Simulation summary

FeNbF6 [Fm-3m], no spin
functional: DFT-PBEsol
D(E) averaged from about 0.4 eV below to about 0.4 eV above EF: 1.353 states/eV per atom
energy difference E − E(FM start): 1707 meV per Fe atom

Nb2Co3Ge [P63/mmc]
functional: BEEF-vdW
D(E) averaged from about 0.4 eV below to about 0.4 eV above EF: 1.176 states/eV per atom

Pb5Ge4Si7 [Pm], +3.6% shear strain between [010] and [001]
functional: DFT-HSE06
D(E) averaged from about 0.4 eV below to about 0.4 eV above EF: 0.169 states/eV per atom

PdCl2 [Pa-3]
functional: HISS
D(E) averaged from about 0.4 eV below to about 0.4 eV above EF: 0.518 states/eV per atom

Ag8CuSn3 [P3m1], at 1 GPa
functional: r2SCAN+D3(BJ)
remark: doubtful
D(E) averaged from about 0.4 eV below to about 0.4 eV above EF: 0.339 states/eV per atom

TaRu3O8 [R-3]
functional: MS0
D(E) averaged from about 0.4 eV below to about 0.4 eV above EF: 0.605 states/eV per atom

ZrTiWTe6 [P-31m]
functional: mTASK
D(E) averaged from about 0.4 eV below to about 0.4 eV above EF: 0.382 states/eV per atom

PuTl3 [Pm-3m]
functional: TM
D(E) averaged from about 0.4 eV below to about 0.4 eV above EF: 1.800 states/eV per atom
maximum atom-resolved spin moment: 5.499 μB

ZrTa5B6 [C2/m], +2% biaxial strain in the (001) plane, other dimensions held
functional: SG4
D(E) averaged from about 0.4 eV below to about 0.4 eV above EF: 0.216 states/eV per atom
strain energy: 17.52 meV per atom
mean in-plane normal stress in the tension-positive convention: 11.16 GPa

TaV2Nb2Si10 [I4/mmm]
functional: optPBE-vdW
D(E) averaged from about 0.4 eV below to about 0.4 eV above EF: 0.387 states/eV per atom

ScAu2O4 [I41/a]
functional: r2SCAN-L
D(E) averaged from about 0.4 eV below to about 0.4 eV above EF: 0.531 states/eV per atom

In4B2P5Sb [P3m1]
functional: DFT-r2SCAN
remark: doubtful
D(E) averaged from about 0.4 eV below to about 0.4 eV above EF: 0.105 states/eV per atom

La4CoPdSn8 [Cm]
functional: vdW-DF-cx
D(E) averaged from about 0.4 eV below to about 0.4 eV above EF: 0.589 states/eV per atom

Co8Al [I4/mmm], no spin
functional: DFT-r2SCAN
D(E) averaged from about 0.4 eV below to about 0.4 eV above EF: 1.952 states/eV per atom
energy difference ΔE relative to the calculation started from ferromagnetic (FM) order: 453.1 meV per Co atom

LuCu2O4 [I41/a], -2% uniaxial strain along [001]
functional: DFT-r2SCAN
D(E) averaged from about 0.4 eV below to about 0.4 eV above EF: 0.240 states/eV per atom
near-EF spin polarization: 88.98 %
maximum atom-resolved spin moment: 0.323 μB
strain energy: 4.786 meV per atom
uniaxial normal stress (compression negative): -7.023 GPa

SrLaCd2Si2 [Pmma]
functional: DFT-PBEsol
D(E) averaged from about 0.4 eV below to about 0.4 eV above EF: 0.533 states/eV per atom

CdI2-type FeBr2 [P-3m1], spins parallel
functional: rVV10
D(E) averaged from about 0.4 eV below to about 0.4 eV above EF: 0.848 states/eV per atom
near-EF spin polarization: -98.83 %
maximum atom-resolved spin moment: 3.467 μB
observed: FeBr2 (P-3m1): ordered moment = 3.9 μB (for Fe)

CdCu7O8 [P3m1]
functional: DFT-PBEsol
D(E) averaged from about 0.4 eV below to about 0.4 eV above EF: 1.034 states/eV per atom

MoReS4 [P21/m], at 4 GPa
functional: rev-vdW-DF2
D(E) averaged from about 0.4 eV below to about 0.4 eV above EF: 0.299 states/eV per atom

ordered Ba0.5Sr0.5Co2P4 [P4/mmm], +2% biaxial strain in the (001) plane
functional: DFT-PBEsol
D(E) averaged from about 0.4 eV below to about 0.4 eV above EF: 0.558 states/eV per atom
mean in-plane normal stress in the tension-positive convention: 4.215 GPa

HfZn3AlGa2 [C2/c]
functional: DFT-r2SCAN
D(E) averaged from about 0.4 eV below to about 0.4 eV above EF: 0.260 states/eV per atom
total energy with respect to the C2/m configuration with 67% unlike-atom pairs: 1.338 meV per atom

Rh6CoNiAl8 [I4/mmm], -1.5% biaxial strain in the (001) plane
functional: DFT-HSE06
D(E) averaged from about 0.4 eV below to about 0.4 eV above EF: 0.254 states/eV per atom
strain energy: 7.501 meV per atom
mean in-plane normal stress in the tension-positive convention: -6.279 GPa

ordered NbPdSi0.75Ge0.25 [Pm], -2.4% uniaxial strain along [010]
functional: DFT-r2SCAN
D(E) averaged from about 0.4 eV below to about 0.4 eV above EF: 0.523 states/eV per atom
strain energy: 3.679 meV per atom
uniaxial normal stress (compression negative): -3.193 GPa

GeSSe [Pm]
functional: DFT (LDA)
D(E) averaged from about 0.4 eV below to about 0.4 eV above EF: 0.248 states/eV per atom